Computed values

1. 2Ha-TaSe2, [1-100] axis strained uniaxially by -2.4%: HSE06+D3(BJ) volume per atom 20.4 Å^3/atom; vs measured: unstrained TaSe2 (P63/mmc): volume 21.58 Å³/atom (diffraction)
2. ordered Hf2Zr0.5Ti0.5N2O3 (space group No. 8), under an applied pressure of 4 GPa: DFT (PBEsol) volume per atom 13.1 Å^3/atom
3. C16H11BrO (space group P1): r²SCAN+rVV10+SOC volume per atom 10.1 Å^3/atom
4. AuGaTe2 (space group I-42d): PET-OMAD-S+D3(BJ) (machine-learned potential) volume per atom 28.6 Å^3/atom
5. Li2CdGeSe3Te (space group Cm): DFT (PBEsol) volume per atom 25.5 Å^3/atom
6. ramsdellite-type TiO2, [001] axis strained uniaxially by +1.2%: DFT (PBEsol) volume per atom 11.3 Å^3/atom; vs measured: unstrained TiO2 (Pnma): volume 11.43 Å³/atom (diffraction)
7. PtCu2 (space group No. 164): PET-OMat-S (machine-learned potential) volume per atom 13.3 Å^3/atom
8. O1-NiO2: rVV10 volume per atom 10.0 Å^3/atom